- L10 VPt: DFT-r2SCAN V/N 14.0 Å^3/atom; vs lab value: volume = 14.08 Å³/atom (diffraction)
- Ru2P2SeS (Pc, monoclinic), superlattice, 2/2 stacking: DFT-PBEsol formation enthalpy -0.60 eV/atom
- MgZrCo2Ni2 (Imm2, orthorhombic), superlattice, 1/1 stacking: DFT-PBEsol formation enthalpy -0.32 eV/atom
- CrHfC2 (I41/amd): DFT-PBEsol electronic DOS in a window of about ±0.4 eV centered on the Fermi energy 0.644 states/eV per atom, spin polarisation near the Fermi level 49.68 %, maximum spin magnetic moment on a single atom 1.504 Bohr magnetons, E_MAE (easy axis > 0) -0.007 meV/atom, Ku -0.100 MJ/m³, M_orb for the most magnetic atomic species -0.001 Bohr magnetons
- Cu2InAlS2TeSe (P1, triclinic), superlattice, 1/1 stacking: SCAN (remark: doubtful: it includes the strain energy of another functional's geometry) formation enthalpy -0.61 eV/atom
- MoPtSi (Pnma): PET-MAD-S 1.6 (machine-learned potential) bulk modulus 238 GPa
- CuCrTe2 (R-3m, rhombohedral): DFT-r2SCAN cell length a 4.049 Å, unit-cell edge length c 23.25 Å, crystal density 5.594 g/cc, mean nearest-neighbour distance 2.509 Å, avg. distance from Cr to its 6 NNs 2.749 Å
- Ti2Ta2GeSi (P4mm, tetragonal): DFT-r2SCAN V/N 15.9 Å^3/atom